Calculated properties

Calculations on In in I4$_1$/amd with PET-MAD-S 1.6 (machine-learned potential) (remark: without LO-TO splitting) yield an ω$_{max}$(Γ) of 123 cm-1.
With SevenNet-l3i5 (machine-learned potential), we obtain for ZnCd$_5$S$_5$Se in P2 a ΔE$_f$ of -0.66 eV atom⁻¹.
With hybrid DFT (HSE06), we obtain for 6H-SiC in P63mc (started as P63mc) a calculated direct band gap of 4.169 eV. In the lab, SiC (cubic, F-43m) shows a smallest direct gap of 6.0 eV (300 K).
Calculations on cubic NbC with DFT-PBEsol yield an electronic density of states near the Fermi level (within about 0.2 eV) of 0.360 states/eV per atom, a mean Fermi speed of 8.209 10⁵ m/s, a shear modulus (VRH average) of 217.5 GPa, an E$_{Hill}$ of 533.0 GPa, an elastic stiffness coefficient c$_{11}$ of 726.2 GPa and an elastic stiffness coefficient c$_{12}$ of 121.8 GPa. In experiments on NbC (Fm-3m), the shear modulus is 198 GPa (room-temperature experiment of Brown et al. 1966), the Young's modulus is 580 GPa, the C11 is 620 GPa (rock salt, single crystal) and the C12 is 200 GPa (rock salt, single crystal).
Calculations on trigonal Te in P3221 with DFT (r2SCAN) yield an elastic stiffness coefficient c$_{33}$ of 60.27 GPa, an elastic stiffness coefficient c$_{44}$ of 24.30 GPa, a polycrystalline Poisson's ratio ν (Hill average) of 0.216, a speed of sound (longitudinal, polycrystalline) of 2.321 km/s, a speed of sound (shear waves, polycrystal) of 1.397 km/s and a Debye temperature Θ$_D$ from the average sound velocity of 139.2 K. As measured, it has a C33 of 70.8 GPa (trigonal, single crystal, 298 K), a C44 of 32.7 GPa (trigonal, single crystal, 298 K), a Poisson's ratio of 0.33 (hexagonal), a longitudinal speed of sound of 2610 m/s, a transverse speed of sound of 1.41 km/s (polycrystal, 98% dense, ultrasonic pulse-echo) and a Debye temperature of 153 K (low-temperature value).
With DFT-PBE, we obtain for Ge2SiN4 in I-42d (-1% biaxial strain in the (001) plane) a volume per atom of 11.0 Å³ per atom.
With r2SCAN0, we obtain for AlTlH$_4$ in C2/c a calculated VBM–CBM gap of 2.75 eV.
Calculations on TiFe$_2$O$_4$ in Fd$\bar{3}$m with DFT (LDA) yield a ΔE$_f$ of -2.09 eV atom⁻¹. As measured, TiFe2O4 (Fd-3m) has a formation enthalpy of -1493.8 kJ/mol (ulvöspinel, 298.15 K).
With revPBE, we obtain for Ti$_2$FeS$_2$Se$_2$ in C2/m an electronic density of states near the Fermi level (within about 0.2 eV) of 0.557 states/eV per atom.
With DFT-PBE, we obtain for Pt$_7$IrGe$_2$Si$_6$ in Pm an average nearest-neighbor distance at the 10-coordinate Pt site of 2.711 Å.
Calculations on SnMg$_2$GeO$_6$ in R3 with DFT-PBEsol yield an orientationally averaged effective hole mass (harmonic average) of 1.855 m_0.
Calculations on In$_2$SeS in P$\bar{6}$m2 with vdW-DF-C09 yield an orientationally averaged effective hole mass (harmonic average) of 0.144 m_0, a shear modulus (VRH average) of 16.96 GPa, an E$_{Hill}$ of 43.83 GPa and a polycrystalline Poisson's ratio ν (Hill average) of 0.292.
Calculations on W5Ta in Cmmm with EAM (force field) yield a volume per atom of 16.1 Å³ per atom.
Calculations on Ru$_3$FeNi$_4$ in R$\bar{3}$m (at 5 GPa) with RPBE yield an electronic density of states near the Fermi level (within about 0.2 eV) of 1.426 states/eV per atom, an electron spin polarization in an energy window around E$_F$ of -17.42 % and a maximum local spin moment of 2.628 Bohr magnetons.
With DFT-PBE, we obtain for ZnCd$_5$SSe$_5$ in Pm (+2.4% uniaxial strain along [010]) a maximum distance from Zn to its first-shell neighbors of 2.528 Å and an avg. transverse strain ε$_T$ of -0.796 %.
Calculations on Cd$_3$SeTe$_2$ in Imm2 (-1.5% biaxial strain in the (010) plane) with DFT (r2SCAN) yield a calculated VBM–CBM gap of 0.95 eV.
With GLLB-SC, we obtain for h-BN in P63/mmc (+2% biaxial strain in the (0001) plane, other dimensions held) an average electron effective mass of 0.66 m_0.
With revTPSS, we obtain for GaIn$_2$BiO$_6$ in R3 a calculated VBM–CBM gap of 2.06 eV.
Calculations on Sn$_2$CO$_2$ in I$\bar{4}$m2 (at 1.5 GPa) with DFT-PBEsol yield a dilatation ΔV/V of -1.600 %.
Calculations on GeBi$_3$SbS$_7$ in P3m1 with DFT-PBEsol yield an orientationally averaged effective hole mass (harmonic average) of 0.370 m_0.
With MACE-MPA-0 (machine-learned potential), we obtain for RhSnSrO$_4$ in I4mm a volume per atom of 14.0 Å³ per atom.
Calculations on MoWN$_2$ in P3m1 (+1% biaxial strain in the (0001) plane) with DFT-PBE yield a unit-cell edge length a of 5.790 Å, a lattice constant c of 5.687 Å, a calculated density of 12.38 g cm⁻³, an average nearest-neighbour interatomic distance of 2.166 Å, a shortest N nearest-neighbour distance of 2.146 Å and a maximum distance from N to its first-shell neighbors of 2.246 Å.
With DFT-PBE, we obtain for LiNa$_2$AsO$_4$ in P$\bar{6}$m2 a calculated VBM–CBM gap of 0.00 eV.
With PET-MAD-S 1.6 (machine-learned potential), we obtain for Ga3PAsSb in P3m1 (on the lattice of In3PAsSb) a bulk elastic modulus of 24 GPa.